First-principles data

compound  space group  experimental value  theory  remark  Debye temperature T_D [K]
cubic CoSe2  -  Debye temperature = 345 K (calorimetric, low-temperature specific heat)  HSE06  -  350
wurtzite InN  P63mc  Debye temperature = 660 K (calorimetric, fit over narrow temperature range, heat capacity Debye fit)  HSE06  -  399
orthorhombic ZnSb  -  Debye temperature = 225 K (orthorhombic, 80 K)  HSE06  -  263
thiospinel MnCr2S4  -  -  r2SCAN0  -  410
ferroelectric LiTaO3  -  Debye temperature = 504 K (single crystal, from elastic constants, tantalum-rich crystal, from measured elastic constants)  PBE0  -  534
Mg1 O1  -  Debye temperature = 950 K (from elastic constants, approximate value)  HSE06+D3  -  992
strontiofluorite (SrF2)  -  Debye temperature = 382 K (fluorite, low-temperature limit)  r2SCAN0  -  387
antifluorite Mg2Ge  Fm-3m  Debye temperature = 492 K (single crystal, from elastic constants)  r2SCAN0  -  481
cubic Ag3 Ba4 Ge20  No. 223  Debye temperature = 240 K (type-I clathrate, diffraction, single-crystal XRD ADPs)  r2SCAN0  perhaps far from converged in the k-mesh  235
rock-salt RbF  -  Debye temperature = 216 K (NaCl structure, 298 K, from Debye-Waller factors, X-ray/neutron diffraction or Mossbauer)  HSE06  -  224
pyrite-type NiSe2  Pa-3  Debye temperature = 297 K (calorimetric)  r2SCANh  -  367
chalcopyrite CuFeS2  -  Debye temperature = 319 K (tetragonal chalcopyrite, ceramic, 300 K, from elastic constants, derived from ultrasonic sound velocities)  PBE0  -  318
Au  -  Debye temperature = 165 K (low-temperature value)  HSEsol  -  156
rhombohedral Pt1 Te1  No. 166  -  PBE0  -  183
orthorhombic SmCrO3  -  -  HSE06+D3  -  565
hcp Re  -  Debye temperature = 416 K (low temperature)  r2SCAN0  -  418